Calculated properties

Ti₃Si₄C₇ [R3m], +1% biaxial strain in the (10-10) plane / r2SCAN / minimum optical phonon frequency ω_min at the Γ point (imaginary modes negative): 50.15 1/cm / orientationally averaged electronic relative permittivity εr,∞: 11.11 / long-wavelength index of refraction (isotropic average): 3.333
SnSc [Cmcm] / r2SCAN+D3(BJ)-ATM / average DOS within approximately ±0.2 eV of the Fermi level: 0.548 states/eV per atom / average Fermi velocity: 4.533 10⁵ m/s / polarization-averaged intraband plasma energy: 3.670 eV / orientation-averaged ρλ product: 17.84 10⁻¹⁶ Ω m²
ordered Hg₀.₇₅Cd₀.₂₅S [P4̄3m], on the lattice of Hg3ZnS4 / r2SCAN / theoretical direct band gap: 0.313 eV
KO [P4₂/mnm] / mTASK / median optical transition energy E_med: 15.98 eV
CsH₂I [Pmmn], +2.4% biaxial strain in the (001) plane / mBEEF / E(ε) − E(0): 1.210 meV/atom / mean in-plane stress σ∥ (positive = tensile): 0.270 GPa
YLa₂Mg [P4mm] / SevenNet-l3i5 (machine-learned potential) / formation energy per atom: -0.05 eV per atom
ZnHgCd₂Te₄ [P3m1] / LDA / bulk modulus B0: 47 GPa
YPd4Ag [F-43m] / HISS / average volume per atom: 17.6 Å³/atom
Zn₂LiNaRb₂O₄ [Cm] / PBEsol (remark: without LO-TO splitting) / ω_max(Γ): 608 1/cm
Ga₂In₂P₃As [P3m1] / r2SCAN / formation energy per atom: -0.40 eV per atom
PbGe₈Si₃ [P3m1], at 4 GPa / PET-OMAD-S (machine-learned potential) / average volume per atom: 22.0 Å³/atom
SnInPd [Cmmm] / HSE06 / formation energy per atom: -0.46 eV per atom
GaZr₃ [Pm3̄n], on the lattice of Ti3Ga / r2SCAN / e-ph coupling constant: 0.775 / electron mean free path (EMFP) at 300 K: 2.357 nm
delafossite GaCuO₂ [R3̄m], -0.8% uniaxial strain along [0001] / HISS / theoretical direct band gap: 4.642 eV; vs experiment: unstrained GaCuO2 (Pna21): band gap 1.47 eV (powder, diffuse reflectance absorption edge)
Bi₂MgTe₄ [R3̄m] / r2SCAN+D3(BJ) (remark: without LO-TO splitting) / ω_max(Γ): 216 1/cm
PbSrCl₄ [R3̄m], 2 + 2 superlattice / PET-OMat-S (machine-learned potential) / formation energy per atom: -2.01 eV per atom
CdSc₂O₄ [R3m] / r2SCAN / CBM effective mass: 0.50 m0
K2MnCl4Br2 [I4/mmm] / r2SCAN / average volume per atom: 27.1 Å³/atom
Sb₃AsO₄F₄ [P1] / r2SCAN+D3(BJ) (remark: doubtful) / CBM effective mass: 0.83 m0
NbRh2Sn [I4/mmm] / optPBE-vdW / average DOS within approximately ±0.4 eV of the Fermi level: 0.692 states/eV per atom
Nb₂TaC₂ [Immm] / SOGGA / average DOS within approximately ±0.2 eV of the Fermi level: 0.353 states/eV per atom
antiperovskite Sr3SnO [Pm-3m] / r2SCAN (remark: without LO-TO splitting) / ω_max(Γ): 251 1/cm
Ti₂HfSiC₄ [P3m1] / PBEsol / average volume per atom: 12.8 Å³/atom
ZrS2 [Fd-3m] / PBEsol / bulk modulus B0: 42 GPa; vs experiment: ZrS2 (P-3m1): bulk modulus 32.7 GPa (powder, synchrotron XRD without pressure medium)